## Cs$_{2}$Pb$_{2}$Cl$_{3}$Br$_{3}$ (space group P4mm)
HSE06@PBE results
computed band gap: 2.68 eV
lab value: CsPbBr1.5Cl1.5 (alloy, Pnma): band gap 2.72 eV

## AuSrH$_{3}$ (space group Pm$\bar{3}$m)
SCAN results
computed band gap: 0.00 eV

## PdNiSn$_{2}$ (space group Pmn2$_{1}$)
LDA results
computed band gap: 0.00 eV

## In$_{3}$NAsSb (space group P3m1)
PBEsol results
computed band gap: 0.00 eV

## CdZnS$_{2}$ (space group P3m1)
HSE06@PBE results
computed band gap: 2.27 eV

## LaMnCo (space group Imma)
AM05 results
computed band gap: 0.00 eV

## In7NP3As3 (space group Imm2), +0.75% biaxial strain in the (001) plane
PBEsol results
computed band gap: 0.00 eV

## BaNi$_{2}$PAs (space group P4mm), alternating spin-up and spin-down (100) planes
rVV10 results
computed band gap: 0.00 eV

## Sr$_{2}$InNbO$_{6}$ (space group Fm$\bar{3}$m)
r²SCAN results
computed band gap: 4.15 eV

## YAlO$_{3}$ (space group R32), uniaxially strained by +2.4% along [1$\bar{1}$00]
HSE06 results
computed band gap: 5.76 eV

## HfVTe4 (space group P2/m)
r²SCAN results
computed band gap: 0.00 eV

## SiO$_{2}$ (space group Pbcn), in the GeO$_{2}$ lattice
HSEsol results
computed band gap: 4.62 eV
lab value: unstrained SiO2 (α-quartz, P3121): band gap 8.9 eV

## Al$_{2}$AsSb (space group R3m), biaxial ε$_{∥}$ = +1.5%, (0001) plane
PBE+D3 results
computed band gap: 0.38 eV

## GaAs, uniaxially strained by -2% along [001]
WC results
computed band gap: 0.00 eV
lab value: unstrained GaAs (zincblende, F-43m): band gap 1.43 eV

## In$_{3}$GaP$_{4}$ (space group Cm), in the In$_{3}$GaAs$_{4}$ lattice
HSE06 results
computed band gap: 0.93 eV
lab value: In0.75Ga0.25P (P63mc): band gap 1.6 eV (nanostructure, 10 K, photoluminescence assigned to band-to-band emission)

## Sr$_{2}$PbSnO$_{6}$ (space group P4/mmm), external pressure of 4 GPa
LDA results
computed band gap: 0.37 eV

## TaSbO$_{5}$ (space group Pm), biaxial ε$_{∥}$ = -3%, (001) plane
HSE06@PBE results
computed band gap: 3.58 eV

## CuPt-ordered InAlP2 (space group R3m)
GW (G0W0@PBEsol) results
computed band gap: 1.96 eV
lab value: Al0.5In0.5P (alloy, F-43m): smallest direct gap 2.69 eV (film, 5 K)

## Al$_{3}$P$_{2}$As (space group Imm2), biaxial ε$_{∥}$ = +2.4%, (001) plane
PBE results
computed band gap: 1.34 eV

## TiCoPtCu (space group Pmmm)
PBEsol results
computed band gap: 0.00 eV

## Ta3NbO10 (space group Pm), +1.5% uniaxial strain along [001]
HSE06@PBE results
computed band gap: 3.76 eV

## Ga$_{6}$PAs$_{4}$Sb (space group R3)
HSE06 results
computed band gap: 0.98 eV

## KBiHf$_{2}$O$_{6}$ (space group Amm2)
HSE06@PBE results
computed band gap: 5.23 eV

## Hf2SrBaO6 (space group P4/mmm)
HSE06 results
computed band gap: 5.18 eV

## Th$_{3}$Tl$_{5}$ (space group Cmcm), biaxial ε$_{∥}$ = +1%, (001) plane
r²SCAN results
computed band gap: 0.00 eV

## Cs2LiBiBr6 (space group Fm-3m), -0.5% uniaxial strain along [111]
PBE0@PBE results
computed band gap: 4.37 eV

## MoSSe (space group P-6m2)
PBEsol results
computed band gap: 0.66 eV
lab value: MoSSe (P3m1): optical gap 1.78 eV (film, 1 layer, 0 K, photoluminescence of the neutral exciton)

## AgCu$_{2}$Al$_{3}$ (space group Fmm2), +1.6% biaxial strain parallel to (001), zero out-of-plane strain
r²SCAN results
computed band gap: 0.00 eV

## ZrWGe$_{2}$Si$_{2}$ (space group Amm2)
r²SCAN results
computed band gap: 0.00 eV

## HfZrTaNbS8 (space group P2/m)
PBEsol results
computed band gap: 0.00 eV

## Ni$_{8}$Ge$_{5}$Si$_{3}$ (space group Pm), shear strain of +1.5% between the [100] and [010] directions
LDA results
computed band gap: 0.00 eV

## MgCuW$_{2}$O$_{8}$ (space group P2)
PBEsol results
computed band gap: 0.00 eV